Computed values

Q: What does DFT (PBEsol) give for HfSnO4 in P2_1/c (+3% uniaxial strain along [001])?
A: The lowest optical phonon at the zone centre (negative if imaginary) is 90.88 cm⁻¹, the mean electronic relative permittivity is 4.618 and the long-wavelength refractive index (mean over directions) is 2.149.

Task: estimate the PET-OMAD-S (machine-learned potential) result for In5Sb4Bi in I-4m2.
Answer: lowest optical phonon at the zone centre (negative if imaginary) 30.68 cm⁻¹

Task: estimate the PET-OMat-S (machine-learned potential) result for Ni3In3Sn2 in Pm.
Answer: lowest optical phonon at the zone centre (negative if imaginary) 53.38 cm⁻¹

Task: estimate the PET-OMat-S (machine-learned potential) result for Al2B3As5 in R3m.
Answer: lowest optical phonon at the zone centre (negative if imaginary) 53.57 cm⁻¹

Task: estimate the DFT (PBEsol) result for CuWO3 in Pm-3m.
Answer: lowest optical phonon at the zone centre (negative if imaginary) -78.31 cm⁻¹

Task: estimate the PET-MAD-S 1.6 (machine-learned potential) result for YAl2 in Fd-3m (+0.5% biaxial strain in the (001) plane).
Answer: lowest optical phonon at the zone centre (negative if imaginary) 141.9 cm⁻¹

Q: What does PET-OMat-S (machine-learned potential) give for CoAg3 in Pmm2?
A: The lowest optical phonon at the zone centre (negative if imaginary) is 69.12 cm⁻¹.

When MgO (periclase, Fm-3m) is measured, the refractive index is 1.74 (visible light). When MgO (rocksalt, Fm-3m) is measured, the electronic permittivity is 2.95 (single crystal, 295 K, infrared reflectance).
Q: What does DFT (PBEsol) give for wurtzite MgO?
A: The lowest optical phonon at the zone centre (negative if imaginary) is 192.2 cm⁻¹, the mean electronic relative permittivity is 3.010, the long-wavelength refractive index (mean over directions) is 1.735 and the birefringence (extraordinary less ordinary index) is 0.032.